Calculated properties

r²SCAN gives ZnIrCa2C (P4/mmm, No. 123) (at 10 GPa) an average volume per atom of 17.9 Å^3/atom.
r²SCAN+D3(BJ) gives Hf2TiSSe5 (P3m1) (+1% biaxial strain in the (0001) plane) an average volume per atom of 23.9 Å^3/atom.
r²SCAN predicts that AlAuHf2 (I4/mmm, No. 139) has an average volume per atom of 18.6 Å^3/atom.
optB88-vdW predicts that SbTe (P-3m1, No. 164) has an average volume per atom of 34.6 Å^3/atom.
MACE-MPA-0 (machine-learned potential) gives BiZrSr2O6 (P2_1/c, No. 14) (+0.75% uniaxial strain along [010]) an average volume per atom of 15.2 Å^3/atom.
PET-OMat-S (machine-learned potential) gives Au2GeS3 (Imm2, No. 44) an average volume per atom of 22.6 Å^3/atom.
PET-OMat-S (machine-learned potential) predicts that SiGe4 (R-3m, No. 166) (at 3 GPa) has an average volume per atom of 22.1 Å^3/atom.
HSE06 predicts that Ge4STe3 (R3m, No. 160) has an average volume per atom of 26.4 Å^3/atom.
In experiments on MgO (Fm-3m), the volume is 9.34 Å³/atom (diffraction). PBEsol gives magnesium oxide (MgO) (I4/m, No. 87) an average volume per atom of 14.1 Å^3/atom.
HSE06 gives Cu2BeGeS4 (Aem2, No. 39) an average volume per atom of 17.4 Å^3/atom.
rev-vdW-DF2 predicts that ZrW3S7Te (P3m1, No. 156) (at 2 GPa) has an average volume per atom of 19.0 Å^3/atom.
r²SCAN+D3(BJ) gives C6H22Br4N2Sn (P-1) an average volume per atom of 11.4 Å^3/atom.
HSE06 predicts that HgMgNa2F6 (R3, No. 146) (R3 order with 46% unlike pairs) has an average volume per atom of 13.8 Å^3/atom.
HSE06 gives In2Ga3P5 (Cm) an average volume per atom of 22.3 Å^3/atom.
Measurements on Zr2Si (I4/mcm) find a volume of 19.29 Å³/atom (diffraction). rMS-RPBEl predicts that Zr2Si (I4/mcm) has an average volume per atom of 19.4 Å^3/atom.
HSE06+D3 predicts that Mo3S4Se2 (Cm, No. 8) (at 4 GPa) has an average volume per atom of 17.1 Å^3/atom.